Simulation summary

With r2SCAN, we obtain for hexagonal CeNiSn in P63/mmc a mean atomic volume of 23 A^3/atom. As measured, CeNiSn (Pnma) has a volume of 21.77 Å³/atom (diffraction). With HSE06, we obtain for LiP2 in P21/c a theoretical bandgap energy of 1.8 eV. With r2SCAN, we obtain for cubic Zr3Ga in Pm-3n a shortest Zr–Zr bond length of 2.75 Å and a NN Zr–Ga separation of 3.07 Å. With r²SCAN+rVV10, we obtain for C15H13NiS4 in P-1 an electron effective mass along b of 23 m_e. With r2SCAN, we obtain for tetragonal Mg5Pd4Ga in P4/mmm a mean atomic volume of 16 A^3/atom. With r²SCAN shifted to the HSE06 gap, we obtain for monoclinic MgCd2WO6 in P21/c a RI at 589 nm (59° from the c axis) of 2.27, a refractive index nb at 589 nm of 2.29 and an index of refraction at 589 nm along a principal axis tilted 25° from a of 2.32. With r2SCAN, we obtain for orthorhombic RuIr3Cu2B3 in Amm2 a Fermi-level density of states of 0.43 per eV per atom. With r2SCAN, we obtain for trigonal AlSnO3 in P-31m an electron effective mass in the ab plane of 0.48 m_e and a conduction-band effective mass along c of 0.26 m_e.